Calculated properties

According to DFT (PBEsol), a substitutional potassium impurity at the strontium site in TiSc2SrO6 (space group Pmn2_1, no. 31) (sublattice concentration 1/4) has an energy of substitution of 4.43 eV.
According to HISS+SOC, a (0 1 0)-oriented Ga4InNAs4 surface (space group Cm, no. 8) (3.9 Å thick layer) has a theoretical energy gap of 2.82 eV.
At the r2SCAN+SOC level, ZnRh2Y2 (space group C2/c, no. 15) shows a N(E) within ~0.2 eV of EF of 0.495 states/eV per atom.
According to DFT (r2SCAN), a neutral aluminum antisite on the copper site in Al3Cu2La (space group P6/mmm, no. 191) (supercell of 72 atoms) has a N(E) within ~0.4 eV of EF of 0.288 states/eV per atom.
At the hybrid DFT (HSE06) level, a (1 0 0)-oriented ZnAgPS4 surface (space group I-4, no. 82) (11.3 Å thick layer) shows a theoretical energy gap of 3.62 eV. Experimentally, bulk ZnAgPS4 (Pna21) has a band gap of 2.76 eV (powder, optical gap).
According to DFT (r2SCAN), a neutral Zn vacancy (site 1 of 2) in CdZn2O3 (space group P21) (24-atom cell, from the pure elements) has a defect formation energy of 6.04 eV.
At the hybrid DFT (HSE06) level, a (0 1 0)-oriented beta-GaAgO2 surface (7.1 Å thick layer) shows a theoretical lowest direct bandgap of 2.296 eV. Measurements on bulk GaAgO2 (Pna21) find a band gap of 2.19 eV (powder).
At the DFT (PBEsol) level, a (1 1 0)-oriented Sc5As4Se surface (space group I4/m, no. 87) (12.1 Å thick layer) shows a work function φ of 3.92 eV.
According to hybrid DFT (HSE06), a (0 0 1)-oriented NiCa2 surface (space group Cmcm, no. 63) (11.9 Å thick layer) has a work function φ of 2.69 eV.
At the DSH level, GaNaK2I4 (space group P2/m, no. 10) shows a theoretical max. energy gap near EF of 4.858 eV and a theoretical highest occupied to lowest unoccupied eigenvalue gap of 4.858 eV.
At the DFT-LDA level, CuTlS (space group P4/nmm, no. 129) shows a C44 of 11.48 GPa and a Poisson's ratio (Voigt–Reuss–Hill average) of 0.362.
At the r2SCAN+D4 level, K2HF (space group R-3m, no. 166) shows an electron effective mass m* of 0.57 mₑ.
According to rSCAN, Tl2PdCl6 (space group Fm-3m, no. 225) (remark: doubtful: it includes the strain energy of another functional's geometry) has a formation energy per atom of -0.90 eV per atom.
According to PET-OMat-S+D3(BJ) (machine-learned potential), Al2In3P3Sb2 (space group R3m, no. 160) has a formation energy per atom of -0.14 eV per atom.
At the SevenNet-l3i5 (machine-learned potential) level, a (11-20)-oriented NiCo2Hf3Si3 surface (space group P3m1, no. 156) (5.9 Å thick layer) shows a surface energy of 1.62 J/m^2.
At the PET-OMAD-S (machine-learned potential) level, a neutral vacant gold site in AuRh2La2 (space group Cmmm, no. 65) (25-atom supercell, elemental reference states) shows a defect formation energy of 1.24 eV.
According to DFT (r2SCAN), a (0 0 1)-oriented MoUC2 surface (space group Pnma, no. 62) (5.5 Å thick layer) has a N(E) within ~0.2 eV of EF of 1.016 states/eV per atom.
At the DFT (PBEsol) level, a neutral iridium antisite on the copper site in CuAg3Co3Ir (space group P-4m2, no. 115) (supercell of 32 atoms) shows a N(E) within ~0.4 eV of EF of 1.046 states/eV per atom, a near-EF spin polarization of -59.01 %, a total spin magnetic moment of the cell of 25.37 μ_B and a maximum site-projected spin moment of 1.874 μ_B.
According to DFT (PBEsol), a (1 1 0)-oriented CoMo4Nb5 surface (space group P4/mmm, no. 123) (9.0 Å thick layer) has a net magnetic moment μ of 0.05 μ_B/atom.
At the hybrid DFT (HSE06) level, Au substituting for Sn in Ca2SnO4 (space group Pbam) (1 in 4) shows an energy of substitution of 6.16 eV.
According to DFT (r2SCAN), a substitutional silver impurity at the magnesium site (next to 6 Mg and 8 Sc) in AlSc6Mg5 (space group Cmmm, no. 65) (sublattice concentration 1/15) has an energy of substitution of -0.31 eV.
At the HSEsol level, a (0001)-oriented Fe3Si surface (space group P6_3/mmc, no. 194) (6.1 Å thick layer) shows a N(E) within ~0.2 eV of EF of 0.307 states/eV per atom, a near-EF spin polarization of -10.68 % and a maximum site-projected spin moment of 2.936 μ_B.
According to DFT (r2SCAN), a neutral vacant sulfur site (site 8 of 8) in Zn4CdMg3S8 (space group Cm, no. 8) (supercell of 32 atoms) has a mean outward NN displacement Δr around the defect of -0.161 Å and a largest host-atom relaxation distance of 0.943 Å.
At the DFT (r2SCAN) level, a (1 1 0)-oriented AgZr2Hf surface (space group P4/mmm, no. 123) (8.9 Å thick layer) shows a N(E) within ~0.2 eV of EF of 1.146 states/eV per atom.
According to DFT (PBEsol), MoTiNb2C4 (space group I-4m2, no. 119) has a N(E) within ~0.4 eV of EF of 0.416 states/eV per atom.
According to DFT (PBEsol), Fe2CrVTa4 (space group P4/mmm, no. 123) has a net magnetic moment μ of 0.02 μ_B/atom.
At the r2SCAN+rVV10 level, Ni5As (space group C2/m) shows an atomic volume of 10.9 A^3/atom.
At the DFT (r2SCAN) level, Pb5InCu4Ti6 (space group Amm2, no. 38) shows an atomic volume of 18.5 A^3/atom.
According to DFT (r2SCAN), CdPd5P (space group P4/mmm, no. 123) has a cell parameter a of 3.939 Å and a unit-cell parameter c of 6.985 Å.
At the DFT (PBEsol) level, a (10-10)-oriented AgBa2 surface (space group P-3m1, no. 164) (12.3 Å thick layer) shows a theoretical energy gap of 0.00 eV.
According to HISS, Hf3Rh2Al3 (space group P-62m) has a N(E) within ~0.4 eV of EF of 0.342 states/eV per atom.
At the DFT (PBEsol) level, Al3Ni2Ta (space group P4/mmm, no. 123) shows a lowest ω_opt(Γ) (< 0 if imaginary) of 108.3 cm⁻¹.